DFT results

According to PBEsol, NiIr3Ga4 (space group Im-3m) has an E_form of -0.38 eV atom⁻¹.
According to r²SCAN, Fe₂Ni (space group Immm, No. 71) (remark: doubtful: it relaxed to a cell whose proportions differ from the given one's by over 8%) has an E_form of -0.04 eV atom⁻¹.
According to EAM (force field), Co₂Pt₂Ni₃ (space group Cm, No. 8) has an incompressibility of 202 GPa.
According to r²SCAN, MnP-type ZrTe (under +3% shear between [010] and [001]) has a mean distance to the closest neighbouring atom of 2.885 Å, a shortest Zr–X distance (X in the first shell) of 2.885 Å and a longest Zr bond length in the first coordination shell of 3.299 Å.
According to HSE06, gamma-Si₃N₄ has an average volume per atom of 8.2 Å^3/atom. Experiment gives Si3N4 (P63/m) a volume of 10.39 Å³/atom (150 K, diffraction).
At the WC+U level, thortveitite-type Mn₂V₂O₇ shows a net magnetic moment μ of 0.91 μB/atom.
At the SevenNet-0 (machine-learned potential) level, UCo₂Ni₂In (space group P4̄m2, No. 115) shows a modulus of rigidity (Hill average) of 29.73 GPa, an E_Hill of 83.89 GPa, a highest Γ-point phonon frequency of the simulation cell of 299.5 cm^-1, an energy per atom referenced to the Imm2 atomic arrangement of -6.849 meV/atom, a ν (Hill average) of 0.411 and an aggregate compressional wave velocity VP of 4.129 km/s.
According to r²SCAN, ordered Cd₀.₈Hg₀.₂O (space group C2/m, No. 12) ((001) biaxial strain, ε = +3.6%) has a longest Hg bond length in the first coordination shell of 2.565 Å and a strain perpendicular to the (001) plane of -3.741 %.
According to r²SCAN, ZrRuSi (space group P6̄2m, No. 189) has a n at 193 nm of 1.772 and an extinction coefficient at 193 nm of 1.797.
At the PBEsol level, SrZnBiSb (space group I4/mmm) shows an E_form of -0.54 eV atom⁻¹.
At the HSE06 level, SrCuSF (space group P4/nmm, No. 129) (-1.2% [001] uniaxial strain) shows a calculated bandgap energy of 2.87 eV. In experiments on unstrained SrCuSF (P4/nmm), the band gap is 3.1 eV.
At the AM05 level, LuNiAl₂ (space group Cmcm, No. 63) (in the LuNiIn₂ lattice) (remark: doubtful: the average over energy may be far from the value at the Fermi level itself, and can even change the other way) shows a density of electronic states g(E) within roughly 0.2 eV on either side of the Fermi level of 0.475 states/eV per atom.
According to PET-OMAD-S (machine-learned potential), RbAlP (space group C2/m) (-1.6% uniaxial strain along [010]) has an average volume per atom of 24.9 Å^3/atom.
According to EAM (force field), NiCuAl (space group Imma, No. 74) (under 4.5 GPa pressure) has an average volume per atom of 13.2 Å^3/atom.
According to TM, Ga2S2Te (space group R-3m) (remark: doubtful: it includes the strain energy of another functional's geometry) has an E_form of -0.46 eV atom⁻¹.
According to HISS, NbP₂ (space group C2/m, No. 12) has a calculated bandgap energy of 0.00 eV.